Simulation summary

According to PET-OMat-S (machine-learned potential), Zr5Te4 (I4/m) has an atomic volume of 25.4 Å³ per atom. As measured, it has a volume of 24.74 Å³/atom (293 K, diffraction).
According to PET-OMat-S (machine-learned potential), Heusler InAg2Y has an atomic volume of 21.4 Å³ per atom. In the lab, it shows a volume of 20.66 Å³/atom (diffraction).
At the PET-OMat-S (machine-learned potential) level, MoVAs4 (Cm) shows an atomic volume of 16.7 Å³ per atom.
According to EAM (force field), AlMo (Fd-3m) has an atomic volume of 17.1 Å³ per atom.
According to DFT (r2SCAN), Ga4In3Ge2 (P-62m) has an atomic volume of 21.3 Å³ per atom.
According to PET-OMat-S (machine-learned potential), Sn2Fe4U (P42/mnm) has an atomic volume of 16.8 Å³ per atom.
At the SevenNet-0 (machine-learned potential) level, ZnNb (P4/nmm) (remark: doubtful: it relaxed to a cell whose proportions differ from the given one's by over 8%) shows an atomic volume of 16.9 Å³ per atom.
At the rigid-ion Morse (force field) level, Mg2SrO3 (Immm) shows an atomic volume of 12.4 Å³ per atom.